We ran PET-MAD-S 1.6 (machine-learned potential) on VTi5C6 (space group C2/m) and found that its lowest optical phonon at the zone centre (negative if imaginary) is 190.6 cm⁻¹.
When K<sub>2</sub>Li<sub>2</sub>HfSe<sub>4</sub> (space group C2/m) is calculated with HISS, the bulk modulus is 34 GPa.
When C<sub>14</sub>H<sub>8</sub>S<sub>2</sub> (space group P2<sub>1</sub>/c) (constrained to the C<sub>14</sub>H<sub>8</sub>Se<sub>2</sub> lattice) is calculated with DD-r2SCANH, the computed smallest direct gap is 4.701 eV. Experimentally, unstrained C14H8S2 (P21/c) has an optical gap of 3.25 eV (powder, absorption edge in diffuse reflectance).
When ordered Zn<sub>0.75</sub>Hg<sub>0.25</sub>S<sub>0.75</sub>Te<sub>0.125</sub>Se<sub>0.125</sub> (space group Imm2) (biaxially strained by +1.6% in the (001) plane, cell otherwise fixed) is calculated with PET-OMat-S (machine-learned potential), the energy relative to the unstrained cell is 4.497 meV/atom and the mean in-plane stress, positive in tension is 1.864 GPa.
We ran DFT-PBEsol on ordered MgSe<sub>0.125</sub>Te<sub>0.875</sub> (space group Fmm2) (-1.5% biaxial strain parallel to (100)) and found that its volume is 31.9 Å³/atom.
When Cd4ZnHgS6 (space group P1) is calculated with DFT-HSE06, the volume is 24.6 Å³/atom.
We ran PET-MAD-S 1.6 (machine-learned potential) on Bi4Te3 (space group R-3m) (remark: doubtful: it includes the strain energy of another functional's geometry) and found that its energy of formation is -0.20 eV/atom.
When MnCo<sub>2</sub>Ga<sub>3</sub> (space group P4/mmm) is calculated with DFT-PBEsol (remark: without LO-TO splitting), the top optical phonon is 264 cm-1.
We ran DFT-r2SCAN on AlPb<sub>2</sub>TaO<sub>6</sub> (space group Fm-3m) and found that its transverse speed of sound in a polycrystal is 3.192 km/s and its elastic Debye temperature is 461.4 K.
We ran DFT-PBEsol on Li7Cu (space group Fmmm) and found that its computed band gap is 0.00 eV.
When In4GaP3As2 (space group Cm) is calculated with DFT-PBEsol, the energy of formation is -0.23 eV/atom.
We ran DFT-r2SCAN on Ag<sub>6</sub>NiO<sub>4</sub> (space group P6<sub>3</sub>mc) and found that its net moment is 0.00 μB/atom.